According to r2SCAN, B20-type MnGe has a DOS within ~0.4 eV of E$_F$ of 0.520 states/eV per atom, a spin polarization near the Fermi level of -18.05 % and a largest local spin magnetic moment μ$_{spin}$ of 2.860 μ_B. In experiments on MnGe (P213), the ordered moment is 1.83 μB (B20 cubic, for Mn, 10 K, neutron powder diffraction).
According to r2SCAN, a neutral In vacancy in InAlNSb (P3m1) (36-atom cell) has a DOS within ~0.4 eV of E$_F$ of 0.181 states/eV per atom.
According to PBEsol, a neutral Ni vacancy in Ag2Cu3NiSn2 (Pm) (32-atom cell) has a DOS within ~0.4 eV of E$_F$ of 0.360 states/eV per atom.
At the r2SCAN level, Sr$_9$In$_3$O$_2$ (P-3, trigonal) shows a DOS within ~0.4 eV of E$_F$ of 0.778 states/eV per atom.
According to HSE06, the neutral $\mathrm{Sc_{In}}$ defect in MgSc$_2$In (Cmcm, orthorhombic) (32-atom cell) has a DOS within ~0.4 eV of E$_F$ of 0.645 states/eV per atom.
According to PBEsol, Fe$_6$CoGe (C2/m, monoclinic) has a DOS within ~0.4 eV of E$_F$ of 0.825 states/eV per atom, a spin polarization near the Fermi level of -21.20 % and a largest local spin magnetic moment μ$_{spin}$ of 2.417 μ_B.
At the r²SCAN+rVV10 level, Ag substituting for Pd (site 3 of 3) in Sr2Pd4Sn3As (P-4m2) (1 in 16) shows a DOS within ~0.4 eV of E$_F$ of 0.449 states/eV per atom.
At the r2SCAN level, W$_3$Ga (Pm-3n, cubic) shows a DOS within ~0.4 eV of E$_F$ of 0.372 states/eV per atom.
According to r²SCAN+D3(BJ), Sr substituting for Ti in δ′-Ti2N (I41/amd) (1 in 20) has a DOS within ~0.4 eV of E$_F$ of 0.526 states/eV per atom.
According to r²SCAN+SOC, the neutral $\mathrm{Va_{Pd}}$ defect in La$_2$Pd$_6$Zn (P-3m1, trigonal) (27-atom cell) has a DOS within ~0.4 eV of E$_F$ of 0.255 states/eV per atom.
At the r²SCAN+SOC level, the neutral $\mathrm{Va_{Cu}}$ defect in Pd$_2$CuSn (P4/mmm, tetragonal) (32-atom cell) shows a DOS within ~0.4 eV of E$_F$ of 0.358 states/eV per atom.
According to PBEsol, a neutral Ti-on-Ta antisite in TiTa2NbC4 (P4/mmm) (32-atom cell) has a DOS within ~0.4 eV of E$_F$ of 0.314 states/eV per atom.